Computed values

(10-11)-oriented dhcp La surface [No. 194]; PBE; work function φ 3.0 eV [experimental value: La (P63/mmc): work function 3.5 eV (photoelectric measurement)]